crystal & space group & system & method & remark & result & observed \\
\hline
cubic MgPbF$_6$ & Fm-3m & - & hybrid DFT (HSE06) & - & calculated smallest valence-to-conduction band gap at the same k-point 5.218 eV & - \\
orthorhombic Cd$_5$Se$_3$Te$_2$ & Imm2 & - & hybrid DFT (HSE06) & - & calculated smallest valence-to-conduction band gap at the same k-point 1.139 eV & CdSe0.6Te0.4 (hexagonal, P63mc): band gap = 1.55 eV (film, optical absorption) \\
Li2HgBr2I2 & P1 & - & HSE03+SOC & - & calculated smallest valence-to-conduction band gap at the same k-point 2.838 eV; hole eff. mass (directional harmonic avg.) 0.907 m₀ & - \\
triclinic Rb$_2$In$_2$SiGe$_3$O$_{12}$ & P1 & on the lattice of K2In2SiGe3O12 & DFT (LDA) & - & calculated smallest valence-to-conduction band gap at the same k-point 2.814 eV & - \\
rhombohedral Ba$_3$Ca$_3$Bi$_2$SbH$_3$ & R32 & at 8 GPa & r2SCAN+D3(BJ) & - & calculated smallest valence-to-conduction band gap at the same k-point 0.693 eV & - \\
rhombohedral Sc$_6$YGaO$_{12}$ & R-3 & - & rVV10 & - & calculated smallest valence-to-conduction band gap at the same k-point 4.413 eV & - \\
RbInF2Cl2 & P4/mmm & on the lattice of CsInF2Cl2 & hybrid DFT (HSE06) & - & calculated smallest valence-to-conduction band gap at the same k-point 4.895 eV; median ħω of optical transitions 11.94 eV & - \\
RbScTe2 & P-3m1 & - & hybrid DFT (HSE06) & - & calculated smallest valence-to-conduction band gap at the same k-point 1.988 eV & - \\
monoclinic MgZnCd$_5$Te$_7$ & Cm & at 4 GPa & r2SCAN+rVV10 & - & calculated smallest valence-to-conduction band gap at the same k-point 1.658 eV & - \\
cubic Ba$_2$AgSb & Fm-3m & - & sX-LDA & - & calculated smallest valence-to-conduction band gap at the same k-point 0.718 eV & - \\
BaAl2Ge2O8 & P-3 & - & hybrid DFT (HSE06) & - & calculated smallest valence-to-conduction band gap at the same k-point 6.046 eV & - \\
trigonal ZrSn$_2$O$_6$ & P-31m & on the lattice of ZrGe2O6 & mBJ & - & calculated smallest valence-to-conduction band gap at the same k-point 6.295 eV & - \\
tetragonal LiLa$_2$CuO$_2$S$_2$ & P-4m2 & +1.6% biaxial strain in the (100) plane, other dimensions held & evGW0@r2SCAN & - & calculated smallest valence-to-conduction band gap at the same k-point 3.581 eV & - \\
Sc3AlN4 & R-3m & +2% biaxial strain in the (0001) plane & hybrid DFT (HSE06) & - & calculated smallest valence-to-conduction band gap at the same k-point 2.699 eV & - \\
monoclinic ZrTiSe$_4$Br$_4$ & C2 & - & HSE06+D3(BJ) & - & calculated smallest valence-to-conduction band gap at the same k-point 1.712 eV; hole eff. mass (directional harmonic avg.) 1.407 m₀ & - \\
tetragonal In$_5$P$_4$Sb & I-4m2 & -2% biaxial strain in the (001) plane & hybrid DFT (HSE06) & - & calculated smallest valence-to-conduction band gap at the same k-point 0.717 eV & - \\
rhombohedral MgHg$_4$S$_4$Se & R3m & +0.8% biaxial strain in the (0001) plane & PBEsol+D3(BJ) & doubtful: the gap is so narrow that the bands may be crossed or inverted & calculated smallest valence-to-conduction band gap at the same k-point 0.035 eV & - \\
Sr6ZrO8 & Fm-3m & - & DFT (r2SCAN) & - & calculated smallest valence-to-conduction band gap at the same k-point 4.316 eV & - \\
monoclinic Zn$_2$CdHgS$_3$Se & Pm & -1.2% biaxial strain in the (001) plane & hybrid DFT (HSE06) & - & calculated smallest valence-to-conduction band gap at the same k-point 1.533 eV; energy relative to the unstrained structure 2.115 meV atom⁻¹; mean in-plane stress σ$_∥$ (positive = tensile) -1.210 GPa & - \\
Mg2Hf2GeO8 & C2 & - & DFT (r2SCAN) & - & calculated smallest valence-to-conduction band gap at the same k-point 4.342 eV & - \\
monoclinic Ga$_2$Al$_2$Te$_3$S$_3$ & Cm & - & vdW-DF-C09 & - & calculated smallest valence-to-conduction band gap at the same k-point 1.036 eV & - \\
GaBr2I & P63/mmc & - & HISS & - & calculated smallest valence-to-conduction band gap at the same k-point 2.383 eV & - \\
Si4GeSn3 & Cm & - & hybrid DFT (HSE06) & doubtful & calculated smallest valence-to-conduction band gap at the same k-point 0.323 eV & - \\
HfZrO4 & P-4m2 & at 10 GPa & hybrid DFT (HSE06) & - & calculated smallest valence-to-conduction band gap at the same k-point 5.867 eV & - \\